DFT results

| formula | space group | system | theory | result | experimental value |
|---|---|---|---|---|---|
| trigonal ordered AlTe$_{0.25}$Se$_{0.25}$S$_{0.5}$ | #156 | +1% uniaxial strain along [11-20] | PBE+D3(BJ) | lattice parameter a 3.729 Å; unit-cell parameter c 16.11 Å; density 3.220 g/cm3; mean nearest-neighbour distance 2.439 Å; d$_{min}$(S–first shell) 2.363 Å; distance from S to its farthest first-shell neighbor 2.374 Å | - |
| orthorhombic ordered NbAs$_{0.5}$P$_{0.5}$ | #44 | -1.5% uniaxial strain along [010] | DFT (PBEsol) | lattice parameter a 3.373 Å; b lattice parameter 3.352 Å; unit-cell parameter c 11.51 Å; density 7.443 g/cm3; mean nearest-neighbour distance 2.540 Å; d$_{min}$(Nb–first shell) 2.518 Å | - |
| CsCl-type RhMn | - | - | DFT (LDA) | lattice parameter a 2.954 Å; density 10.17 g/cm3; mean nearest-neighbour distance 2.558 Å | a = 3.051 Å (CsCl type (B2), X-ray diffraction) |
| monoclinic CoNi$_2$Cu intermetallic | #10 | -2.4% biaxial strain in the (010) plane | DFT (PBEsol) | lattice parameter a 4.193 Å; b lattice parameter 2.489 Å; unit-cell parameter c 4.213 Å; density 9.677 g/cm3; mean nearest-neighbour distance 2.394 Å; d$_{min}$(Ni–first shell) 2.394 Å | - |
| monoclinic ordered Hf$_{0.5}$Zr$_{0.5}$TaTe$_4$ | #10 | +2.4% uniaxial strain along [010] | r2SCAN+D3(BJ) | lattice parameter a 6.603 Å; b lattice parameter 3.925 Å; unit-cell parameter c 13.48 Å; density 7.855 g/cm3; mean nearest-neighbour distance 2.834 Å; d$_{min}$(Hf–first shell) 2.849 Å | - |
| rhombohedral titanium bismuth aluminum oxide (TiBi$_2$AlO$_6$) | #148 | - | DFT (PBEsol) | lattice parameter a 5.541 Å; unit-cell parameter c 12.90 Å; density 8.552 g/cm3; mean nearest-neighbour distance 2.027 Å; d$_{min}$(Ti–first shell) 2.006 Å; distance from Ti to its farthest first-shell neighbor 2.006 Å | - |
| orthorhombic ordered Ba$_{0.5}$Ca$_{0.5}$TiO$_3$ | #44 | - | DFT (PBE) | lattice parameter a 5.654 Å; b lattice parameter 7.848 Å; unit-cell parameter c 5.807 Å; density 4.758 g/cm3; mean nearest-neighbour distance 2.016 Å | - |
| tetragonal Cu$_2$HgAgLa$_4$Sb$_8$ | #121 | -1% uniaxial strain along [001] | DFT (PBE) | lattice parameter a 6.309 Å; unit-cell parameter c 21.11 Å; density 7.766 g/cm3; mean nearest-neighbour distance 3.027 Å; d$_{min}$(Cu–first shell) 2.846 Å; distance from Cu to its farthest first-shell neighbor 3.528 Å | - |
| VMn3O8 | Pmmm | - | DFT (PBE) | lattice parameter a 2.861 Å; b lattice parameter 6.313 Å; unit-cell parameter c 6.354 Å; density 4.974 g/cm3; mean nearest-neighbour distance 1.897 Å; d$_{min}$(O–first shell) 1.891 Å | - |
| rhombohedral nickel tin oxide (Ni$_7$SnO$_{12}$) | #148 | - | PBE+U | lattice parameter a 10.32 Å; unit-cell parameter c 6.248 Å | - |
| zirconium telluride (ZrTe$_2$) | - | nanosheet | DFT (PBEsol) | lattice parameter a 3.876 Å; mean nearest-neighbour distance 2.882 Å; vertical distance between the top and bottom atoms 3.632 Å; d$_{min}$(Zr–first shell) 2.882 Å; distance from Zr to its farthest first-shell neighbor 2.882 Å | - |
| PdNi3GeSi3 | Pm | +1% uniaxial strain along [010] | DFT (PBE) | lattice parameter a 5.338 Å; b lattice parameter 3.428 Å; unit-cell parameter c 5.839 Å; density 6.828 g/cm3; mean nearest-neighbour distance 2.344 Å; d$_{min}$(Si–first shell) 2.261 Å | - |
| SnWO5 | Pmn21 | -4.5% biaxial strain in the (010) plane | DFT (r2SCAN) | lattice parameter a 3.631 Å; b lattice parameter 3.950 Å; unit-cell parameter c 12.78 Å; density 6.934 g/cm3; mean nearest-neighbour distance 1.856 Å; d$_{min}$(Sn–first shell) 1.955 Å | - |
| orthorhombic ordered W$_{0.75}$Mo$_{0.25}$S$_2$ | #44 | +1% uniaxial strain along [100] | PBE+D3(BJ) | lattice parameter a 3.184 Å; b lattice parameter 24.19 Å; unit-cell parameter c 5.449 Å; density 7.152 g/cm3; mean nearest-neighbour distance 2.402 Å; d$_{min}$(W–first shell) 2.397 Å | - |
| rhombohedral strontium nickel bismuth oxide (SrNi$_2$Bi$_2$O$_8$) | #148 | - | PBE+U | lattice parameter a 5.309 Å; unit-cell parameter c 23.07 Å | - |
| orthorhombic ordered Hf$_{0.5}$Zr$_{0.25}$Ti$_{0.25}$O$_2$ | #25 | -1.5% uniaxial strain along [100] | DFT (PBE) | lattice parameter a 3.906 Å; b lattice parameter 3.971 Å; unit-cell parameter c 10.51 Å; density 6.357 g/cm3; mean nearest-neighbour distance 2.020 Å; d$_{min}$(Hf–first shell) 2.027 Å | - |
| δ′-Ti$_2$N | - | -2.4% biaxial strain in the (001) plane | DFT (PBEsol) | lattice parameter a 4.008 Å; unit-cell parameter c 8.896 Å; density 5.101 g/cm3; mean nearest-neighbour distance 2.012 Å; d$_{min}$(N–first shell) 2.012 Å; distance from N to its farthest first-shell neighbor 2.048 Å | unstrained Ti2N (I41/amd): a = 4.149, c = 8.786 Å (powder neutron diffraction); unstrained Ti2N (P42/mnm): density = 4.913 g/cm³ (X-ray density) |
| Nb4Ni4Si7 | I4/mmm | - | DFT (PBE) | lattice parameter a 12.64 Å; unit-cell parameter c 5.019 Å | a = 12.571, c = 4.988 Å (Co4Zr4Ge7 type) |
| orthorhombic palladium nickel germanide (PdNiGe$_2$) | #31 | -0.5% uniaxial strain along [100] | DFT (PBEsol) | lattice parameter a 3.466 Å; b lattice parameter 5.594 Å; unit-cell parameter c 6.002 Å; density 8.857 g/cm3; mean nearest-neighbour distance 2.406 Å; d$_{min}$(Ge–first shell) 2.401 Å | - |
| orthorhombic lithium silver aluminum nitride (Li$_2$AgAlN$_2$) | #31 | at 12 GPa | DFT (PBE) | lattice parameter a 3.122 Å; b lattice parameter 7.975 Å; unit-cell parameter c 4.694 Å; density 5.021 g/cm3; mean nearest-neighbour distance 1.940 Å; d$_{min}$(Ag–first shell) 2.263 Å | - |
| hexagonal ordered Mg$_{0.5}$Cd$_{0.5}$C$_6$ | #191 | - | DFT (PBEsol) | lattice parameter a 4.311 Å; density 2.817 g/cm3; mean nearest-neighbour distance 1.652 Å; d$_{min}$(Mg–first shell) 2.358 Å; distance from Mg to its farthest first-shell neighbor 2.358 Å | - |
| Ga3AlN2P2 | Cm | -2.4% uniaxial strain along [010] | DFT (r2SCAN) | lattice parameter a 13.04 Å; b lattice parameter 3.420 Å; unit-cell parameter c 6.117 Å; density 4.486 g/cm3; mean nearest-neighbour distance 2.053 Å; d$_{min}$(P–first shell) 2.238 Å | - |
| hexagonal dysprosium iron germanide (Dy$_2$FeGe$_3$) | #194 | - | DFT (PBE) | lattice parameter a 8.364 Å; unit-cell parameter c 7.804 Å | - |
| orthorhombic MnNaAsO$_4$ | #62 | - | PBE+U | lattice parameter a 11.01 Å; b lattice parameter 6.483 Å; unit-cell parameter c 5.250 Å | a = 10.853, b = 6.383, c = 5.157 Å (diffraction, on the paper's own axes) |
| B-phase VO$_2$ | - | -0.8% biaxial strain in the (001) plane | DFT (PBE) | lattice parameter a 11.90 Å; b lattice parameter 3.684 Å; unit-cell parameter c 6.481 Å; density 4.047 g/cm3; mean nearest-neighbour distance 1.804 Å; d$_{min}$(O–first shell) 1.685 Å | VO2 (C2/m): a = 12.093, b = 3.702, c = 6.433 Å (on the paper's own axes); unstrained VO2 (VO2(B), C2/m): density = 4.05 g/cm³ |
| rhombohedral ordered W$_{0.5}$Mo$_{0.5}$Zn$_6$ | #166 | - | DFT (PBE) | lattice parameter a 5.440 Å; unit-cell parameter c 26.66 Å; density 7.759 g/cm3; mean nearest-neighbour distance 2.719 Å; d$_{min}$(Mo–first shell) 2.719 Å; distance from Mo to its farthest first-shell neighbor 2.720 Å | - |
| triclinic V$_2$HgP$_4$O$_{14}$ | #2 | -2% biaxial strain in the (010) plane | DFT (r2SCAN) | lattice parameter a 4.735 Å; b lattice parameter 7.040 Å; unit-cell parameter c 7.886 Å; density 4.310 g/cm3; mean nearest-neighbour distance 1.590 Å; d$_{min}$(V–first shell) 1.924 Å | V2HgP4O14 (P-1): a = 4.848, b = 6.892, c = 8.077 Å (single crystal, single-crystal X-ray diffraction, on the paper's own axes) |
| hexagonal ordered Al$_{0.75}$In$_{0.25}$N | #186 | +3% biaxial strain in the (0001) plane | DFT (PBEsol) | lattice parameter a 6.610 Å; unit-cell parameter c 5.094 Å; density 4.338 g/cm3; mean nearest-neighbour distance 1.947 Å; d$_{min}$(In–first shell) 2.147 Å; distance from In to its farthest first-shell neighbor 2.195 Å | - |
| hexagonal ordered W$_{0.25}$Mo$_{0.75}$S$_{1.5}$Se$_{0.5}$ | #187 | - | PBE+D3(BJ) | lattice parameter a 3.180 Å; unit-cell parameter c 24.47 Å; density 6.368 g/cm3; mean nearest-neighbour distance 2.434 Å; d$_{min}$(S–first shell) 2.406 Å; distance from S to its farthest first-shell neighbor 2.407 Å | - |
| monoclinic titanium nickel silicide (Ti$_3$NiSi$_4$) | #6 | at 7.5 GPa | DFT (PBEsol) | lattice parameter a 4.898 Å; b lattice parameter 3.885 Å; unit-cell parameter c 5.671 Å; density 4.992 g/cm3; mean nearest-neighbour distance 2.408 Å | - |
| tetragonal SrLi$_2$GeS$_4$ | #121 | +0.8% biaxial strain in the (001) plane | DFT (LDA) | lattice parameter a 6.505 Å; unit-cell parameter c 7.510 Å; density 3.160 g/cm3; mean nearest-neighbour distance 2.371 Å; d$_{min}$(Sr–first shell) 3.051 Å; distance from Sr to its farthest first-shell neighbor 3.090 Å | unstrained SrLi2GeS4 (tetragonal, I-42m): density = 3.027 g/cm³ (X-ray density); unstrained SrLi2GeS4 (I-42m): a = 6.542, c = 7.751 Å (293 K, diffraction) |
| rhombohedral RhCo intermetallic | #166 | - | DFT (PBEsol) | lattice parameter a 2.600 Å; unit-cell parameter c 24.90 Å; density 11.06 g/cm3; mean nearest-neighbour distance 2.492 Å; d$_{min}$(Co–first shell) 2.416 Å; distance from Co to its farthest first-shell neighbor 2.600 Å | - |